Experiment gives unstrained WP2 (Cmc21) a band gap of 0 eV (a metal, no gap). LDA gives β-WP2 (ε_[100] = +1.2%, uniaxial) a computed band gap Eg of 0.0 eV.
MACE-MPA-0 (machine-learned potential) gives HfTiO4 [P-4m2] a volume of 11 Å³ per atom.
r2SCAN predicts that Ti2N2O [Cmc21] has a conduction-band effective mass of 0.92 m_e.
PBE gives MgY4ScOs2 [R-3m] a lattice parameter a of 5.010 Å, a c lattice constant of 24.75 Å, a density of 7.456 g/cm³ and an average nearest-neighbor distance of 3.048 Å.
PBEsol predicts that GaAlP2 [P-4m2] has a density of 3.246 g/cm³, an average nearest-neighbor distance of 2.361 Å, a lattice parameter a of 3.859 Å, a c lattice constant of 5.450 Å and a mean P-site bond distance (CN = 4) of 2.362 Å.
PBE+D3(BJ) gives Sb4Se3S3 [Pmn21] ((010)-plane biaxial strain: -0.8%) a distance from selenium to the furthest atom in its first coordination sphere of 3.034 Å and a strain perpendicular to the (010) plane of 0.828 %.
PBEsol predicts that Ti2CSi [Pmm2] has a distance from titanium to the furthest atom in its first coordination sphere of 2.196 Å.
PBE gives Ni3Ag3Sn2 [Pm] ((001)-plane biaxial strain: +3.6%) a computed band gap Eg of 0.0 eV.
rev-vdW-DF2 predicts that PtOSe [P3m1] (in the unit cell of PtOTe) has an average nearest-neighbor distance of 2.347 Å and a mean Se-site bond distance (CN = 6) of 2.722 Å.
PBE predicts that Ba3Co8B6 [Fmmm] has a largest on-site spin moment of 0.000 μB.
PBE predicts that Zr2BiAs3S12 [Pm] has a heat of formation of -0.4 eV atom⁻¹.
PBEsol predicts that ZrNb2IrSi4 [Pm] has a volume of 15 Å³ per atom.
In the lab, Zr (P63/mmc) shows a shear modulus of 35.8 GPa (polycrystal), a Young's modulus of 98 GPa (hcp) and a Poisson's ratio of 0.35 (α). r2SCAN gives hcp Zr a near-Fermi-level density of states (DOS, window half-width ≈ 0.2 eV) of 0.880 states/eV per atom, a Fermi velocity averaged over the Fermi surface of 3.722 10⁵ m/s, a GH of 41.32 GPa, a VRH Young's modulus of 108.3 GPa, an energy relative to the P6/mmm phase of 11.95 meV per atom and a Poisson's ratio νH in the Hill approximation of 0.311.
PET-OMat-S+D3(BJ) (machine-learned potential) predicts that In2AsSb [P3m1] has a bulk elastic modulus of 45 GPa.
PBEsol predicts that GaAlCO [P3m1] (at p = 15 GPa) has a lattice parameter a of 3.212 Å, a c lattice constant of 4.907 Å, a density of 4.723 g/cm³, an average nearest-neighbor distance of 1.871 Å, a minimum distance from Al to its nearest neighbors of 1.880 Å and a distance from aluminum to the furthest atom in its first coordination sphere of 1.902 Å.
MACE-MPA-0 (machine-learned potential) gives CoAg2Cu [P2/m] a GH of 42.40 GPa, a VRH Young's modulus of 113.3 GPa, a Poisson's ratio νH in the Hill approximation of 0.337, a longitudinal wave velocity of the polycrystalline aggregate of 4.286 km/s, an aggregate shear-wave velocity VS of 2.127 km/s and a ΘD (elastic) of 288.3 K.